First-principles data

With HISS, we obtain for Be2SnZn2Te5 in Imm2, #44 a calculated minimum direct band gap of 1.594 eV. Calculations on cadmium carbodiimide in R-3m, #166 (+3% shear deformation between [0001] and [11-20]) with HSE06 yield a calculated minimum direct band gap of 3.673 eV, a strain-induced change in total energy of 0.529 meV/atom and a τ_shear of 0.420 GPa. With HSE06, we obtain for magnesium telluride in Pmmn, #59 a calculated minimum direct band gap of 3.167 eV. Measurements on MgTe (F-43m) find a band gap of 3.6 eV. Calculations on GaBr2I in P-1, #2 (under 4 GPa) with DD-r2SCANH yield a calculated minimum direct band gap of 4.443 eV. With GW (G0W0 from HSE06), we obtain for KBa2AsO5 in Immm, #71 a calculated minimum direct band gap of 4.633 eV. Calculations on ordered Sn0.25Si0.75 in P-4m2, #115 (under 1 GPa) with HSE12 yield a calculated minimum direct band gap of 1.232 eV. Calculations on magnesium tin nitride in I4_1/amd, #141 with PBEsol yield a calculated minimum direct band gap of 1.888 eV. Experimentally, MgSnN2 (alloy, Fm-3m) has a band gap of 2.3 eV. Calculations on NaCuHgSnSe4 in I-4 (+2.4% biaxial strain in the (110) plane) with HSE06 yield a calculated minimum direct band gap of 0.810 eV, a strain-induced change in total energy of 6.508 meV/atom and an average in-plane normal stress (+ tensile, − compressive) of 1.534 GPa.